First-principles data

| crystal | space group | system | experimental value | theory | remark | result |
|---|---|---|---|---|---|---|
| orthorhombic SnNiCu₂ | Amm2 | +2% biaxial strain in the (001) plane | - | GGA-PBEsol | - | density of states within about 0.2 eV of the Fermi level 0.432 states/eV per atom; energy relative to the unstrained cell 6.362 meV/atom; mean in-plane stress, positive in tension 3.974 GPa |
| monoclinic Zn₆MgO₇ | C2/m | -1.2% uniaxial strain along [010] | - | GGA-PBEsol | - | lattice constant a 13.21 Å; lattice constant b 2.983 Å; lattice constant c 7.409 Å; density 6.492 g/cm³; mean distance to the nearest neighbour 2.118 Å; shortest distance from Zn to its first shell of neighbours 2.121 Å |
| NiBr₂ (nickel dibromide) | - | nanosheet, on the lattice of NiCl2 | - | LDA | - | lowest optical phonon at the zone centre (negative if imaginary) 116.0 cm⁻¹ |
| orthorhombic WTa | Cmmm | - | - | MACE-MPA-0 (machine-learned potential) | - | lowest optical phonon at the zone centre (negative if imaginary) 129.6 cm⁻¹ |
| trigonal InB₂PAs₂ | P3m1 | - | - | r²SCAN | - | volume 17.4 Å³/atom |
| NiAs-type manganese(II) selenide | - | -1% uniaxial strain along [1-100] | unstrained MnSe (P63mc): volume = 24.70 Å³/atom (diffraction) | PET-OMat-S (machine-learned potential) | - | volume 19.0 Å³/atom |
| Hf5SiN8 | F-43m | - | - | r²SCAN | - | hole mass (harmonic mean over directions) 0.729 m_e |
| trigonal GaNaSSe | P3m1 | - | - | PBE+D3 | doubtful: it includes the strain energy of another functional's geometry | energy of formation -0.28 eV/atom |
| ordered InSe₀.₅S₀.₅ | - | nanosheet | - | HSE06 | - | calculated band gap 2.39 eV |
| Li4NbCu3O8 | C2/m | - | - | HSE06 | - | net moment 0.25 μB/atom |
| tetragonal ordered BaHf₀.₅Zr₀.₅O₃ | P4/mmm | - | - | SevenNet-0 (machine-learned potential) | - | elastic constant C44 85.67 GPa |
| tetragonal ordered Ge₀.₇₅Sn₀.₂₅S₀.₅Te₀.₅ | P4/mmm | at 2 GPa | - | LDA | - | volume 23.0 Å³/atom |